Calculated properties

1. CoNi$_{3}$Ge$_{2}$ [P4mm, tetragonal], constrained to the PtNi$_{3}$Ge$_{2}$ lattice: WC D(E) averaged from about 0.2 eV below to about 0.2 eV above E$_{F}$ 0.765 states/eV per atom, DOS spin polarization near E$_{F}$ -38.04 %, maximum spin magnetic moment on a single atom 0.464 μ_B
2. GaSn [P-6m2]: LDA D(E) averaged from about 0.2 eV below to about 0.2 eV above E$_{F}$ 0.481 states/eV per atom
3. ZrRhAl5 [P4/mmm], -0.8% biaxial strain in the (100) plane: LDA D(E) averaged from about 0.2 eV below to about 0.2 eV above E$_{F}$ 0.321 states/eV per atom, elastic strain energy 2.002 meV/atom, mean biaxial stress (tension positive) -2.398 GPa
4. LaAu6Si2 [P4/mmm], +1.6% biaxial strain in the (001) plane: r2SCAN+rVV10 D(E) averaged from about 0.2 eV below to about 0.2 eV above E$_{F}$ 0.363 states/eV per atom, mean biaxial stress (tension positive) 0.769 GPa
5. IrAu$_{5}$ [C2/m, monoclinic]: HSE06 D(E) averaged from about 0.2 eV below to about 0.2 eV above E$_{F}$ 0.282 states/eV per atom, DOS spin polarization near E$_{F}$ 1.52 %, maximum spin magnetic moment on a single atom 0.834 μ_B
6. HfAu8 [I4/mmm]: PBEsol D(E) averaged from about 0.2 eV below to about 0.2 eV above E$_{F}$ 0.446 states/eV per atom
7. fcc Ni, +1.5% uniaxial deformation along [111], cell otherwise fixed: vdW-DF-cx D(E) averaged from about 0.2 eV below to about 0.2 eV above E$_{F}$ 1.727 states/eV per atom, ⟨v$_{F}$⟩ 2.776 10⁵ m/s, DOS spin polarization near E$_{F}$ -80.18 %, maximum spin magnetic moment on a single atom 0.629 μ_B, elastic strain energy 3.622 meV/atom, uniaxial stress σ (positive in tension) 6.811 GPa [experimental value: unstrained Ni (Fm-3m): ordered moment 0.62 μB (for Ni, neutron scattering)]
8. MoNi$_{7}$ [P-6m2, hexagonal]: MVS D(E) averaged from about 0.2 eV below to about 0.2 eV above E$_{F}$ 1.074 states/eV per atom
9. VWTi$_{2}$C$_{4}$ [R-3m, rhombohedral]: OFR2 D(E) averaged from about 0.2 eV below to about 0.2 eV above E$_{F}$ 0.386 states/eV per atom
10. Rh$_{3}$PtCu$_{4}$ [P2/m, monoclinic]: optPBE-vdW D(E) averaged from about 0.2 eV below to about 0.2 eV above E$_{F}$ 0.865 states/eV per atom
11. W$_{2}$GaC [P6$_{3}$/mmc, hexagonal]: HSE06 D(E) averaged from about 0.2 eV below to about 0.2 eV above E$_{F}$ 0.412 states/eV per atom, G$_{VRH}$ 108.0 GPa, polycrystalline Young's modulus (Hill) 280.3 GPa, c$_{11}$ 347.7 GPa, c$_{12}$ 121.8 GPa, c$_{13}$ 204.1 GPa
12. HfVMo$_{2}$N$_{2}$ [Amm2, orthorhombic]: optB86b-vdW D(E) averaged from about 0.2 eV below to about 0.2 eV above E$_{F}$ 0.699 states/eV per atom
13. BaPd$_{2}$Sb$_{2}$ [I4/mmm, tetragonal]: LDA D(E) averaged from about 0.2 eV below to about 0.2 eV above E$_{F}$ 0.397 states/eV per atom
14. RuPt$_{4}$Ni$_{3}$ [I4/mmm, tetragonal]: LDA D(E) averaged from about 0.2 eV below to about 0.2 eV above E$_{F}$ 1.776 states/eV per atom, DOS spin polarization near E$_{F}$ -24.40 %, maximum spin magnetic moment on a single atom 0.389 μ_B
15. TaCo$_{3}$ [Pmmn, orthorhombic]: r2SCAN+SOC D(E) averaged from about 0.2 eV below to about 0.2 eV above E$_{F}$ 0.728 states/eV per atom, maximum spin magnetic moment on a single atom 1.465 μ_B, magnitude of the largest atomic orbital magnetic moment 0.068 μ_B
16. rocksalt InSe, external pressure of 1.5 GPa: LDA D(E) averaged from about 0.2 eV below to about 0.2 eV above E$_{F}$ 0.451 states/eV per atom, ⟨v$_{F}$⟩ 9.390 10⁵ m/s
17. Heusler Co$_{2}$MnGa [Fm-3m, cubic], ε_[110] = -1.6%, uniaxial: r²SCAN D(E) averaged from about 0.2 eV below to about 0.2 eV above E$_{F}$ 0.570 states/eV per atom, ⟨v$_{F}$⟩ 2.295 10⁵ m/s, DOS spin polarization near E$_{F}$ 30.53 %, maximum spin magnetic moment on a single atom 2.829 μ_B [experimental value: unstrained Co2MnGa (L21, Fm-3m): ordered moment 3 μB (for Mn)]
18. NiTa$_{2}$Se$_{6}$ [C2/m, monoclinic], external pressure of 1 GPa: HSE06 D(E) averaged from about 0.2 eV below to about 0.2 eV above E$_{F}$ 0.140 states/eV per atom
19. Cd$_{6}$Au [R-3, rhombohedral], constrained to the Cd$_{6}$Cu lattice: HSE12s D(E) averaged from about 0.2 eV below to about 0.2 eV above E$_{F}$ 0.300 states/eV per atom
20. Sr$_{2}$HfSnSe$_{6}$ [P4mm, tetragonal]: TASK D(E) averaged from about 0.2 eV below to about 0.2 eV above E$_{F}$ 0.351 states/eV per atom
21. Ir$_{3}$Te$_{2}$ [R32, rhombohedral], constrained to the Pt$_{3}$Te$_{2}$ lattice: LDA D(E) averaged from about 0.2 eV below to about 0.2 eV above E$_{F}$ 0.863 states/eV per atom
22. Fe$_{6}$IrSi [R-3m, rhombohedral], constrained to the Fe$_{6}$IrGa lattice: HSE06 D(E) averaged from about 0.2 eV below to about 0.2 eV above E$_{F}$ 0.187 states/eV per atom, DOS spin polarization near E$_{F}$ 25.03 %, maximum spin magnetic moment on a single atom 3.373 μ_B
23. Fe3Cd [Pm-3n]: r²SCAN D(E) averaged from about 0.2 eV below to about 0.2 eV above E$_{F}$ 0.889 states/eV per atom, DOS spin polarization near E$_{F}$ -64.70 %, maximum spin magnetic moment on a single atom 2.889 μ_B
24. BaGd$_{2}$Se$_{3}$ [P-3m1, trigonal], constrained to the BaLa$_{2}$Se$_{3}$ lattice: r²SCAN D(E) averaged from about 0.2 eV below to about 0.2 eV above E$_{F}$ 0.689 states/eV per atom, DOS spin polarization near E$_{F}$ -31.01 %, G$_{VRH}$ 24.97 GPa, polycrystalline Young's modulus (Hill) 61.56 GPa, c$_{11}$ 67.67 GPa, c$_{12}$ 18.32 GPa
25. La$_{3}$Si$_{2}$ [P4/mbm, tetragonal]: PBEsol+SOC D(E) averaged from about 0.2 eV below to about 0.2 eV above E$_{F}$ 1.129 states/eV per atom
26. Ti$_{2}$Sb$_{2}$TeSe [Imm2, orthorhombic]: HSE06 D(E) averaged from about 0.2 eV below to about 0.2 eV above E$_{F}$ 0.138 states/eV per atom
27. Zr$_{6}$PtSn [Pm-3, cubic]: r2SCAN+rVV10 D(E) averaged from about 0.2 eV below to about 0.2 eV above E$_{F}$ 0.946 states/eV per atom
28. MoPt3 [Pm-3m], +0.75% biaxial strain in the (001) plane: PBEsol+SOC D(E) averaged from about 0.2 eV below to about 0.2 eV above E$_{F}$ 1.169 states/eV per atom, maximum spin magnetic moment on a single atom 1.143 μ_B, magnitude of the largest atomic orbital magnetic moment 0.031 μ_B
29. BaPb$_{5}$ [P6/mmm, hexagonal], constrained to the BaSn$_{5}$ lattice: WC (remark: doubtful) D(E) averaged from about 0.2 eV below to about 0.2 eV above E$_{F}$ 0.432 states/eV per atom
30. PdHF$_{6}$ [C2/m, monoclinic]: r2SCAN+D3(BJ) (remark: doubtful: the average over energy may be far from the value at the Fermi level itself, and can even change the other way) D(E) averaged from about 0.2 eV below to about 0.2 eV above E$_{F}$ 0.663 states/eV per atom
31. V$_{2}$Ru [I4/mmm, tetragonal]: HSE12s D(E) averaged from about 0.2 eV below to about 0.2 eV above E$_{F}$ 0.554 states/eV per atom, ⟨v$_{F}$⟩ 5.006 10⁵ m/s
32. Zr$_{3}$S$_{3}$Se$_{2}$Te [Cm, monoclinic], -4.5% equibiaxial strain in (001), other strain components zero: GFN1-xTB (tight binding) D(E) averaged from about 0.2 eV below to about 0.2 eV above E$_{F}$ 0.871 states/eV per atom